DFT results

When the cesium sodium yttrium selenide CsNaY2Se4 (No. 187) is calculated with r2SCANh, the volume per atom is 29.1 Å3/atom.
Experiment gives NiSi (Pnma) a volume of 12.10 Å³/atom (diffraction). We ran PBEsol on the nickel silicide NiSi (No. 129) and found that its volume per atom is 11.3 Å3/atom.
Experiment gives LaPtSn (Pnma) a volume of 23.63 Å³/atom (diffraction). When intermetallic LaPtSn (No. 187) is calculated with PBEsol, the volume per atom is 24.0 Å3/atom.
When unstrained Mg3Sb2 (P-3m1) is measured, the volume is 26.18 Å³/atom (diffraction). We ran PBEsol on anti-La2O3-type Mg3Sb2 ([0001] axis strained uniaxially by +1%) and found that its volume per atom is 26.0 Å3/atom.
When Si5C (I-4m2) (at 2.5 GPa) is calculated with PET-OMAD-S (machine-learned potential), the volume per atom is 16.0 Å3/atom.
Measurements on unstrained BaS2 (C2/c) find a volume of 29.04 Å³/atom (diffraction). When the barium sulfide BaS2 (No. 71) ((010) biaxial strain, ε = +1.2%) is calculated with PBEsol, the volume per atom is 29.7 Å3/atom.
We ran LDA on Na2AuCl (Fm-3m) and found that its volume per atom is 20.6 Å3/atom.
When Br4C6O6Ru2 (No. 12) (external pressure of 1 GPa) is calculated with HSE06+D3(BJ), the volume per atom is 18.1 Å3/atom.
We ran MS0 on AlBGaInP4 (No. 6) and found that its volume per atom is 19.3 Å3/atom.
When intermetallic Sc3Ni2Hg (No. 123) is calculated with HSE06, the volume per atom is 17.6 Å3/atom.
We ran BEEF-vdW on CaCo2PbSi (No. 107) and found that its volume per atom is 18.7 Å3/atom.
When GaInPSb (No. 11) is calculated with PBEsol, the volume per atom is 22.6 Å3/atom.
When intermetallic TaCr2Mn (No. 216) ((111) biaxial strain, ε = +2.4%) is calculated with PET-OMat-S (machine-learned potential), the volume per atom is 13.3 Å3/atom.
We ran OFR2 on intermetallic SrMg6Al2 (No. 123) and found that its volume per atom is 23.8 Å3/atom.
When ZrIn2Ga (I4/mmm) (at 1 GPa) is calculated with HSE06, the volume per atom is 20.4 Å3/atom.
When LaLiSTe (R-3m) (+0.75% biaxial strain in the (10-10) plane) is calculated with HSE06, the volume per atom is 27.8 Å3/atom.